TaIrP (tantalum iridium phosphide) (Pnma, No. 62) was studied in PET-MAD-S 1.6 (machine-learned potential), where its bulk elastic modulus equals 253 GPa. MgSc2Te4 (magnesium scandium telluride) (R-3m, No. 166) was studied in r2SCAN+D3(BJ), where its conduction-band effective mass equals 0.59 m₀. TaAg6Sb (tantalum silver antimonide) (P4/mmm, No. 123) was studied in PBEsol, where its bulk elastic modulus equals 117 GPa. Within PBEsol+DMFT, SrNiPdSi (strontium nickel palladium silicide) (R3m, No. 160) is found to have a largest paramagnetic-state d-shell local moment at long times of 0.056 μB, a highest instantaneous on-site magnetic moment of the d electrons of 0.935 μB and a quasiparticle mass enhancement factor m*/mb of 1.117. HfNbS3Te (P3m1, No. 156) (under uniaxial strain of +1.5% in the [1-100] direction) was studied in rev-vdW-DF2, where its cell volume per atom equals 22.2 A^3/atom. the W-Ir-Co compound W2Ir3Co3 (P-6m2, No. 187) was studied in mBEEF (remark: doubtful: it includes the strain energy of another functional's geometry), where its enthalpy of formation equals -0.21 eV per atom. Within MS2, WSi (tungsten silicide) (P213, No. 198) is found to have an average DOS within approximately ±0.2 eV of the Fermi level of 0.565 states/eV per atom. CdGd3O (cadmium gadolinium oxide) (R-3m, No. 166) (under uniaxial strain of -1% in the [0001] direction) was studied in PBEsol, where its largest local spin magnetic moment μ_spin equals 6.942 μB, its strain energy Es equals 0.769 meV per atom and its uniaxial stress σ (positive in tension) equals -1.134 GPa. Within MACE-MPA-0 (machine-learned potential), Ti4Si2SnPb (P2/m) is found to have a bulk elastic modulus of 75 GPa. Within PET-OMat-S (machine-learned potential), orthorhombic bismuth(III) selenide (under uniaxial strain of +0.75% in the [010] direction) is found to have a cell volume per atom of 30.4 A^3/atom. In experiments on unstrained Bi2Se3 (Pnma), the volume is 28.11 Å³/atom (diffraction). PbZn2SSe2 (P3m1, No. 156) was studied in r2SCANh, where its calculated VBM–CBM gap equals 0.24 eV. Within PBEsol, ordered Hf0.5Zr0.5SiAs (P4mm, No. 99) (cell parameters taken from HfZrGe2As2) is found to have an average DOS within approximately ±0.2 eV of the Fermi level of 0.363 states/eV per atom. Within HSE06, CdBr3 (C2) (remark: doubtful: it includes the strain energy of another functional's geometry) is found to have an enthalpy of formation of -0.77 eV per atom. Within WC, Mg3TeSe2 (Immm, No. 71) ((010)-plane biaxial strain: +2%) is found to have a mh* (harmonic average over directions) of 0.518 m₀, a strain energy Es of 7.144 meV per atom and a mean in-plane normal stress in the tension-positive convention of 2.388 GPa. Within WC, In4Al2N3Sb3 (P3m1, No. 156) (cell parameters taken from In4Al2N3As3) is found to have an average DOS within approximately ±0.4 eV of the Fermi level of 0.240 states/eV per atom. Within HSE06, the Cu-Au-Bi-Sn compound CuAuBiSn2 (P3m1, No. 156) is found to have a wavenumber of the lowest-lying optical phonon at the Brillouin zone centre (negative if imaginary) of 47.68 cm-1.